DFT results

compound  space group  system  method  volume per atom [Å³ per atom]  observed
Li$_6$PO$_5$Br  No. 216  -  r2SCAN  11  -
In$_2$AlTi$_6$N$_3$  No. 12  -  LDA  13  -
GaInO$_3$  No. 161  (0001)-plane biaxial strain: -0.75%  r2SCAN  11  unstrained GaInO3 (P63/mmc): volume = 11.42 Å³/atom (diffraction)
Zr$_3$S$_2$Se$_4$  No. 146  -2% [0001] uniaxial strain  PET-OMat-S+D3(BJ) (machine-learned potential)  23  -
Pt$_4$Mo  No. 87  -  MACE-MPA-0 (machine-learned potential)  15  -
CdBeSeTe  No. 25  -  PBEsol  25  -
NiCoZr$_2$  No. 11  (001)-plane biaxial strain: -1%  r2SCAN  16  -
ZnTe  No. 216  -1.2% [001] uniaxial strain  r2SCAN  28  unstrained ZnTe (F-43m): volume = 28.22 Å³/atom (diffraction)